DFT results

Compound  Symmetry  System  Method  Remark  Result  measured
Ta2MoLi  P4/mmm  -  HSE  -  density of electronic states g(E) within roughly 0.2 eV on either side of the Fermi level 0.625 states/eV per atom; average v_F 4.717 10⁵ m/s  -
TiZr2Al  I4/mmm  lattice fixed to that of ScZr2Al  HSE  -  density of electronic states g(E) within roughly 0.2 eV on either side of the Fermi level 0.672 states/eV per atom; average v_F 3.729 10⁵ m/s  -
Hf2S  P63/mmc  under biaxial strain of -0.75% in the (0001) plane  HSE  doubtful  density of electronic states g(E) within roughly 0.2 eV on either side of the Fermi level 0.361 states/eV per atom  -
Sr2Au4ZnGaIn2  C222  -  r²SCAN  -  density of electronic states g(E) within roughly 0.2 eV on either side of the Fermi level 0.442 states/eV per atom; isotropic shear modulus μ (Hill approximation) 12.91 GPa; E_VRH 36.51 GPa; polycrystalline Poisson's ratio ν (Hill average) 0.414; polycrystalline longitudinal elastic wave velocity v_l 3.037 km s⁻¹; aggregate shear-wave velocity V_S 1.166 km s⁻¹  -
Cu  -  uniaxial strain ∥ [001]: -2%  GGA-PBEsol  -  density of electronic states g(E) within roughly 0.2 eV on either side of the Fermi level 0.298 states/eV per atom; average v_F 10.87 10⁵ m/s; Drude plasma energy ħω_p averaged over directions 9.097 eV; ab-plane unscreened plasma frequency 9.106 eV; Drude plasma frequency for light polarized along c 9.079 eV; ⟨ρλ⟩ (orientational average) 6.496 10⁻¹⁶ Ω m²  unstrained Cu (Fm-3m): plasma energy = 9.3 eV (optical constants), plasma energy = 8.8 eV (Drude fit to optical data), plasma energy = 9 eV (approximate, Drude plasma energy)
V6PdSi  Pm-3  -  r²SCAN  -  density of electronic states g(E) within roughly 0.2 eV on either side of the Fermi level 1.598 states/eV per atom; isotropic shear modulus μ (Hill approximation) 82.25 GPa; E_VRH 218.2 GPa; elastic modulus C11 350.1 GPa; elastic modulus C12 139.9 GPa; elastic modulus C44 69.77 GPa  -
RuGeSi  P-62m  -  HSE  -  density of electronic states g(E) within roughly 0.2 eV on either side of the Fermi level 0.477 states/eV per atom  -
ZnRh2In  Fm-3m  -  HSE  -  density of electronic states g(E) within roughly 0.2 eV on either side of the Fermi level 0.257 states/eV per atom; average v_F 8.566 10⁵ m/s  -
Ta2CuAl5  P4/mmm  -  DFT-LDA  -  density of electronic states g(E) within roughly 0.2 eV on either side of the Fermi level 0.508 states/eV per atom  -
TaGeSi  Fdd2  on the lattice of MoGeSi  r²SCAN  -  density of electronic states g(E) within roughly 0.2 eV on either side of the Fermi level 0.310 states/eV per atom; Drude plasma energy ħω_p averaged over directions 4.625 eV; ⟨ρλ⟩ (orientational average) 14.90 10⁻¹⁶ Ω m²  -
Rh2AgCu3  P4/mmm  -  AM05  -  density of electronic states g(E) within roughly 0.2 eV on either side of the Fermi level 1.209 states/eV per atom; spin polarization near E_F -10.51 %; max. atomic spin moment m_s 0.256 μ_B  -
SrTiSb  I4/mmm  lattice fixed to that of SrScSb  PBEsol+SOC  -  density of electronic states g(E) within roughly 0.2 eV on either side of the Fermi level 0.962 states/eV per atom; max. atomic spin moment m_s 1.275 μ_B; maximum absolute local orbital moment 0.037 μ_B  -
WRhCu2  P4/mmm  -  SG4  -  density of electronic states g(E) within roughly 0.2 eV on either side of the Fermi level 1.088 states/eV per atom; average v_F 3.047 10⁵ m/s  -
ScAgSn  P63mc  -  HSE  -  density of electronic states g(E) within roughly 0.2 eV on either side of the Fermi level 0.144 states/eV per atom  -
L12-ordered Au3Cu  -  under biaxial strain of +2% in the (110) plane  r²SCAN  doubtful: the k-mesh, or the interpolation on it, may be too coarse  density of electronic states g(E) within roughly 0.2 eV on either side of the Fermi level 0.316 states/eV per atom; average v_F 9.149 10⁵ m/s  -
CaNi3Zn2  P6/mmm  lattice fixed to that of CaNi3Al2  revTPSS  -  density of electronic states g(E) within roughly 0.2 eV on either side of the Fermi level 0.517 states/eV per atom; max. atomic spin moment m_s 0.000 μ_B  -
Nb2Mo3  R-3m  -  TM  -  density of electronic states g(E) within roughly 0.2 eV on either side of the Fermi level 0.566 states/eV per atom  -
PdAu4Sn  C2/m  under biaxial strain of +1.5% in the (010) plane  BEEF-vdW  -  density of electronic states g(E) within roughly 0.2 eV on either side of the Fermi level 0.363 states/eV per atom  -
Zr3MoSi2Ge2  Pmm2  -  GGA-PBEsol  -  density of electronic states g(E) within roughly 0.2 eV on either side of the Fermi level 0.586 states/eV per atom  -
Ag4Al  Immm  under 5 GPa pressure  AM05  -  density of electronic states g(E) within roughly 0.2 eV on either side of the Fermi level 0.238 states/eV per atom  -
LaAuGa2Al4  P4/mmm  -  WC  -  density of electronic states g(E) within roughly 0.2 eV on either side of the Fermi level 0.245 states/eV per atom  -
Co2In2Ge  P-3m1  -  TPSS  -  density of electronic states g(E) within roughly 0.2 eV on either side of the Fermi level 0.730 states/eV per atom  -
ScZrAl  P4/nmm  -  optB86b-vdW  -  density of electronic states g(E) within roughly 0.2 eV on either side of the Fermi level 0.793 states/eV per atom  -
Nb5Ru  P4/mmm  +1.6% strain along the [100] axis, no transverse cell relaxation  GGA-PBEsol  -  density of electronic states g(E) within roughly 0.2 eV on either side of the Fermi level 0.792 states/eV per atom; strain energy 4.046 meV atom⁻¹; uniaxial stress σ (positive in tension) 4.651 GPa  -